Experimentally, Sn2Au7Cs4 (R-3m) has a = 6.844, c = 29.233 Å (diffraction). PBEsol gives Sn<sub>2</sub>Au<sub>7</sub>Cs<sub>4</sub> (R-3m, No. 166) a lattice constant a of 6.858 Å, a lattice constant c of 29.29 Å, a density of 8.968 g/cm³, a mean distance to the nearest neighbour of 2.945 Å and a mean distance from Cs to its 17 nearest neighbours of 3.932 Å. PBEsol predicts that Pt2Ge (I4/mmm) has a lattice constant a of 3.940 Å, a lattice constant c of 6.352 Å, a density of 15.59 g/cm³, a mean distance to the nearest neighbour of 2.530 Å and a mean distance from Ge to its 8 nearest neighbours of 2.530 Å. PBE+D3(BJ) gives bromine on the selenium site in WNbSe<sub>2</sub>Te<sub>2</sub> (P-6m2, No. 187) (1 out of 8) a lattice constant a of 3.413 Å, a lattice constant c of 13.40 Å, a mean distance from the doped site to its 3 nearest neighbours of 2.628 Å and a change in volume per atom of 0.003 %. PBEsol predicts that arsenic on the tin site in SnAu<sub>5</sub> (R32, No. 155) (1 out of 4) has a lattice constant a of 5.051 Å, a lattice constant c of 14.40 Å, a mean distance from the doped site to its 12 nearest neighbours of 2.903 Å and a change in volume per atom of -0.995 %.